First-principles data

crystal & symmetry & system & expt. & functional & result \\
\hline
T′-praseodymium cuprate & - & - & a = 3.962, c = 12.214 Å (diffraction) & PBE & a 3.970 Å; unit cell dimension c 11.93 Å; density 7.231 g/cm^3; mean nearest-neighbour (NN) spacing 2.189 Å; shortest Cu–neighbor distance in the first coordination shell 1.985 Å; longest Cu bond length in the first coordination shell 1.985 Å \\
Ti2NbMoS8 & C2/m & -1% biaxial strain in the (100) plane & - & PBEsol & a 11.46 Å; lattice constant b 6.805 Å; unit cell dimension c 6.562 Å; density 4.198 g/cm^3; mean nearest-neighbour (NN) spacing 2.407 Å; shortest Nb–neighbor distance in the first coordination shell 2.437 Å \\
CuNiCrF6 & P321 & - & - & PBE+U & a 8.982 Å; unit cell dimension c 4.597 Å \\
ZrSi$_{5}$C$_{3}$Ge$_{3}$ & Pm & under 4 GPa & - & PBEsol & a 7.437 Å; lattice constant b 2.984 Å; unit cell dimension c 8.295 Å; density 4.532 g/cm^3; mean nearest-neighbour (NN) spacing 2.037 Å; shortest Ge–neighbor distance in the first coordination shell 2.362 Å \\
ordered Sn$_{0.125}$Si$_{0.375}$Ge$_{0.5}$ & Amm2 & under 1 GPa & - & PBE & a 4.045 Å; lattice constant b 8.114 Å; unit cell dimension c 11.47 Å; density 4.355 g/cm^3; mean nearest-neighbour (NN) spacing 2.445 Å; shortest Ge–neighbor distance in the first coordination shell 2.398 Å \\
Cr$_{3}$CoO$_{6}$ & Pc & - & - & PBE+U & a 5.392 Å; lattice constant b 5.001 Å; unit cell dimension c 7.355 Å; ∠(a, c) of the conventional cell 95.80 ° \\
SnZnSi$_{2}$O$_{6}$ & C2/c & - & - & r2SCAN & a 10.83 Å; lattice constant b 9.611 Å; unit cell dimension c 5.440 Å; density 4.200 g/cm^3; mean nearest-neighbour (NN) spacing 1.707 Å; ∠(a, c) of the conventional cell 110.1 ° \\
ordered K$_{1.5}$Na$_{0.5}$TeO$_{3}$ & P$\bar{3}$ & - & - & r2SCAN & a 6.116 Å; unit cell dimension c 6.775 Å; density 3.719 g/cm^3; mean nearest-neighbour (NN) spacing 2.145 Å \\
L12 ScPd$_{3}$ & Pm$\bar{3}$m & - & a = 3.958 Å (diffraction) & PBEsol & a 3.944 Å; density 9.858 g/cm^3; mean nearest-neighbour (NN) spacing 2.789 Å \\
InGaO$_{3}$ & C2/m & under 8 GPa & - & r2SCAN & a 11.02 Å; lattice constant b 3.090 Å; unit cell dimension c 6.625 Å; density 7.024 g/cm^3; mean nearest-neighbour (NN) spacing 1.947 Å; shortest O–neighbor distance in the first coordination shell 1.817 Å \\
ScZrCoGe$_{4}$ & Cmcm & - & - & PBE & a 3.842 Å; lattice constant b 32.93 Å; unit cell dimension c 3.822 Å \\
hexagonal close-packed ruthenium metal & - & +0.75% (0001) biaxial strain & unstrained Ru (P63/mmc): a = 2.7, c = 4.27 Å; unstrained Ru (hexagonal close packed, P63/mmc): density = 12.2 g/cm³ & r2SCAN & a 2.726 Å; unit cell dimension c 4.253 Å; density 12.27 g/cm^3; mean nearest-neighbour (NN) spacing 2.646 Å; shortest Ru–neighbor distance in the first coordination shell 2.646 Å; longest Ru bond length in the first coordination shell 2.726 Å \\
InNaO & P4/mmm & +2.25% biaxial strain in the (110) plane & - & PBEsol & a 3.364 Å; unit cell dimension c 4.545 Å; density 4.969 g/cm^3; mean nearest-neighbour (NN) spacing 2.294 Å; shortest Na–neighbor distance in the first coordination shell 2.337 Å; longest Na bond length in the first coordination shell 2.420 Å \\
Ba$_{2}$TiNbS$_{6}$ & P$\bar{3}$m1 & - & - & PBEsol & a 6.739 Å; unit cell dimension c 5.684 Å; density 4.514 g/cm^3; mean nearest-neighbour (NN) spacing 2.621 Å; shortest Ba–neighbor distance in the first coordination shell 3.370 Å; longest Ba bond length in the first coordination shell 3.434 Å \\
La$_{2}$YLuO$_{6}$ & P3m1 & -1% (0001) biaxial strain & - & PBEsol & a 3.724 Å; unit cell dimension c 11.83 Å; density 7.457 g/cm^3; mean nearest-neighbour (NN) spacing 2.302 Å; shortest Lu–neighbor distance in the first coordination shell 2.179 Å; longest Lu bond length in the first coordination shell 2.203 Å \\
wurtzite boron nitride & - & uniaxial strain ε = -2.4% along [11$\bar{2}$0] & unstrained BN (wurtzite, P63mc): a = 2.55, c = 4.219 Å (before annealing), density = 3.52 g/cm³ (powder, X-ray density, X-ray diffraction) & PBE & a 2.545 Å; unit cell dimension c 4.229 Å; density 3.522 g/cm^3; mean nearest-neighbour (NN) spacing 1.546 Å; shortest N–neighbor distance in the first coordination shell 1.546 Å; longest N bond length in the first coordination shell 1.583 Å \\
ordered PbS$_{0.2}$Te$_{0.8}$ & I4/mmm & under 3 GPa & - & PBEsol & a 4.410 Å; unit cell dimension c 31.07 Å; density 8.675 g/cm^3; mean nearest-neighbour (NN) spacing 3.049 Å; shortest Pb–neighbor distance in the first coordination shell 2.878 Å; longest Pb bond length in the first coordination shell 3.219 Å \\
stannite copper zinc tin sulfide & - & +1.6% (001) biaxial strain & unstrained Cu2ZnSnS4 (kesterite, I-42m): a = 5.427, c = 10.848 Å (powder, X-ray diffraction), density = 4.567 g/cm³ (powder, X-ray density, X-ray diffraction) & PBE & a 5.554 Å; unit cell dimension c 10.76 Å; density 4.397 g/cm^3; mean nearest-neighbour (NN) spacing 2.356 Å; shortest Zn–neighbor distance in the first coordination shell 2.388 Å; longest Zn bond length in the first coordination shell 2.388 Å \\
Ta$_{2}$Si$_{2}$CGe$_{3}$ & Cmm2 & under 4 GPa & - & LDA & a 8.721 Å; lattice constant b 15.74 Å; unit cell dimension c 3.470 Å; density 9.035 g/cm^3; mean nearest-neighbour (NN) spacing 2.295 Å; shortest Ge–neighbor distance in the first coordination shell 2.470 Å \\
NbP & I41md & +0.75% biaxial strain in the (001) plane & unstrained NbP (NbP type, room-temperature phase, I41md): a = 3.325, c = 11.38 Å; unstrained NbP (tetragonal, I41md): density = 6.5 g/cm³ (298 K) & PBEsol & a 3.344 Å; unit cell dimension c 11.20 Å; density 6.569 g/cm^3; mean nearest-neighbour (NN) spacing 2.521 Å; shortest P–neighbor distance in the first coordination shell 2.521 Å; longest P bond length in the first coordination shell 2.535 Å \\
MnP-type nickel monogermanide & - & -1.2% (001) biaxial strain & NiGe (Pnma): a = 5.381, b = 3.428, c = 5.811 Å (diffraction, on the paper's own axes) & PBEsol & a 5.234 Å; lattice constant b 3.418 Å; unit cell dimension c 5.819 Å; density 8.380 g/cm^3; mean nearest-neighbour (NN) spacing 2.318 Å; shortest Ni–neighbor distance in the first coordination shell 2.318 Å \\
Te (tellurium) & C2/m & - & Te (hexagonal chains, P3121): density = 6.25 g/cm³ (298 K) & PBE & a 7.660 Å; lattice constant b 4.404 Å; unit cell dimension c 5.863 Å; density 6.428 g/cm^3; mean nearest-neighbour (NN) spacing 3.097 Å; ∠(a, c) of the conventional cell 90.38 ° \\
α-Sr$_{3}$P$_{2}$O$_{8}$ & R$\bar{3}$m & - & a = 5.389, c = 19.79 Å (rhombohedral, hexagonal axes), density = 4.53 g/cm³ (trigonal) & LDA & a 5.307 Å; unit cell dimension c 19.51 Å; density 4.742 g/cm^3; mean nearest-neighbour (NN) spacing 1.750 Å; shortest Sr–neighbor distance in the first coordination shell 2.396 Å; longest Sr bond length in the first coordination shell 2.707 Å \\
stannite Cu2CdSnSe4 & I-42m & - & a = 5.826 Å (tetragonal), density = 5.75 g/cm³ (tetragonal, experimental density) & r2SCAN & a 5.856 Å; unit cell dimension c 11.47 Å; density 5.691 g/cm^3; mean nearest-neighbour (NN) spacing 2.473 Å; shortest Se–neighbor distance in the first coordination shell 2.422 Å; longest Se bond length in the first coordination shell 2.664 Å \\